First-principles data

* orthorhombic germanium monoselenide, two-dimensional structure, 2-layer slab: rev-vdW-DF2 ionization energy 4.73 eV; vs experiment: GeSe (orthorhombic (GeS-type, Pnma)): ionisation energy 5.47 eV (photoemission)
* (11-20)-oriented Ga2PAs surface (P3m1), 3.9 Å thick layer: PBEsol ionization energy 5.66 eV
* (1 0 0)-oriented In3Ga2As5 surface (Imm2), 6.3 Å thick layer: PBEsol ionization energy 5.00 eV
* PbTe (Fm-3m), (110) surface, 4.5 Å film: LDA ionization energy 4.84 eV; vs experiment: PbTe (Fm-3m): ionisation energy 5 eV (photoemission threshold)